Calculated properties

formula, symmetry, measured, method, volume per atom [Å3/atom]
MnFe2CoNi8, "P4mm, no. 99", -, DFT-PBE, 11.2
P4S5, P21/m, volume 23.20 Å³/atom (diffraction), PET-OMAD-S+D3(BJ) (machine-learned potential), 19.6